crystal  symmetry  expt.  theory  computed energy band gap [eV]
rhombohedral Ba2GdSbO6  R-3, #148  Ba2GdSbO6 (Fm-3m): band gap = 4.46 eV (UV-Vis reflectance)  DFT-HSE06  5.66